Simulation summary

Zr<sub>4</sub>V<sub>3</sub>CrGe<sub>4</sub> in C2/m, at 15 GPa by DFT-HSE06 -> volume per atom 15.3 Å³/atom
indium gallium aluminum nitride (InGaAl2N4) in No. 166, pressurized to 20 GPa by DFT-r2SCAN -> volume per atom 9.0 Å³/atom
Co<sub>2</sub>NiSi<sub>3</sub>P<sub>6</sub> in C2 by DFT-HSE06 -> volume per atom 16.2 Å³/atom
rutile iridium(IV) oxide by DFT-PBEsol -> volume per atom 10.5 Å³/atom [measured: volume 10.68 Å³/atom (diffraction)]
Zr<sub>5</sub>NbN<sub>6</sub> in P-6m2 by MS-PBEl -> volume per atom 11.8 Å³/atom
Ca<sub>3</sub>GeO in Imma by CAM-B3LYP -> volume per atom 20.9 Å³/atom [measured: Ca3GeO (Pm-3m): volume 21.14 Å³/atom (diffraction)]
SrIrGe<sub>2</sub> in R-3m, ε<sub>biax</sub> = +0.75% in the (0001) plane by DFT-HSE06 -> volume per atom 21.3 Å³/atom
BaGeO3 in R-3 by DFT-PBEsol -> volume per atom 14.0 Å³/atom
Hg4BeSeTe4 in R3m by N12 -> volume per atom 31.5 Å³/atom
Cu<sub>2</sub>Si in Immm by DFT-r2SCAN -> volume per atom 11.9 Å³/atom
L12 TaCo<sub>3</sub> in Pm-3m by DFT-r2SCAN -> volume per atom 11.7 Å³/atom [measured: volume 12.36 Å³/atom (diffraction)]
pyrite-type SiN<sub>2</sub>, ε<sub>biax</sub> = -2.4% in the (001) plane by MACE-MPA-0 (machine-learned potential) -> volume per atom 7.2 Å³/atom